Calculated properties

compound  symmetry  case  functional  result  experiment
skutterudite P12Ru4Y  -  -  r²SCAN  unit cell dimension a 8.045 Å; mass density 5.516 g/cm^3; mean NN distance 2.353 Å; average nearest-neighbor distance around P (CN = 4) 2.324 Å  a = 8.029 Å (powder X-ray diffraction)
HgTe  F-43m  Sn substituting for Te, 1 in 16  r²SCAN  unit cell dimension a 6.571 Å; average distance from the dopant site to its 4 nearest neighbors 2.717 Å; relative variation of the volume per atom -0.371 %  -
Ge2SSe  P3m1  -  GGA-PBEsol  unit cell dimension a 3.838 Å; unit-cell edge length c 19.39 Å  -
K2BC3N3  Fdd2  -  HSE  unit cell dimension a 10.81 Å; lattice constant b 13.50 Å; unit-cell edge length c 9.031 Å; mass density 1.683 g/cm^3; mean NN distance 1.587 Å; shortest interatomic distance 1.171 Å  K2BC3N3 (orthorhombic): density = 1.749 g/cm³ (150 K, calculated from X-ray cell)
LaIrSiN  P4/nmm  P substituting for N, 1 in 8  r²SCAN  unit cell dimension a 4.039 Å; unit-cell edge length c 8.346 Å; mean dopant–nearest-neighbour distance 2.157 Å; relative variation of the volume per atom 2.658 %  -
BiSe2 (bismuth diselenide)  C2/m  -  HSE06+D3  unit cell dimension a 16.67 Å; lattice constant b 4.158 Å; unit-cell edge length c 12.18 Å; mass density 7.281 g/cm^3; mean NN distance 2.585 Å; conventional unit cell angle β 127.6 degrees  -
SiS2 (silicon disulfide)  P21/c  Cr(Si) defect, 1 in 12  r2SCAN+D3(BJ)  unit cell dimension a 6.215 Å; lattice constant b 7.750 Å; unit-cell edge length c 5.879 Å; average distance from the dopant site to its 4 nearest neighbors 2.188 Å; relative variation of the volume per atom 0.013 %  -
ordered Ba0.5Ca0.5Te2  P4/nbm  -  r²SCAN  unit cell dimension a 7.047 Å; unit-cell edge length c 8.547 Å  -
Ta4Nb4CN3  P3m1  -  r²SCAN  unit cell dimension a 3.113 Å; unit-cell edge length c 19.50 Å  -
Sc3InN4  Cmmm  C substituting for N (site 3 of 4), 1 in 16  r²SCAN  unit cell dimension a 6.431 Å; lattice constant b 12.88 Å; unit-cell edge length c 4.560 Å; average distance from the dopant site to its 6 nearest neighbors 2.287 Å; relative variation of the volume per atom 0.765 %  -
Bi2INdO4  P4/mmm  -  GGA-PBEsol  unit cell dimension a 3.946 Å; unit-cell edge length c 9.498 Å; mass density 8.456 g/cm^3; mean NN distance 2.440 Å; average nearest-neighbor distance around Bi (CN = 4) 2.251 Å  a = 3.96, c = 9.611 Å (diffraction)
Co3CsO6  C2/m  -  r²SCAN  unit cell dimension a 4.836 Å; lattice constant b 8.374 Å; unit-cell edge length c 7.220 Å; mass density 4.726 g/cm^3; mean NN distance 1.986 Å; conventional unit cell angle β 102.8 degrees  -
In3Ir5  Cmmm  Zn(In) defect (next to 2 In and 10 Ir), 8.33% Zn  r²SCAN  unit cell dimension a 7.428 Å; lattice constant b 8.347 Å; unit-cell edge length c 4.120 Å; average distance from the dopant site to its 12 nearest neighbors 2.774 Å; relative variation of the volume per atom -1.000 %  -
zincblende gallium nitride  -  Ni(Ga) defect, 1 in 16  HSE  unit cell dimension a 4.494 Å; average distance from the dopant site to its 4 nearest neighbors 1.937 Å; relative variation of the volume per atom -0.233 %  -
ordered In0.4Al0.6P  I-4m2  -  r²SCAN  unit cell dimension a 3.988 Å; unit-cell edge length c 28.30 Å  -
Co2NiPd  P-6m2  Ga(Ni) defect, 12.5% Ga  GGA-PBEsol  unit cell dimension a 2.571 Å; unit-cell edge length c 16.38 Å; average distance from the dopant site to its 12 nearest neighbors 2.568 Å; relative variation of the volume per atom 0.752 %  -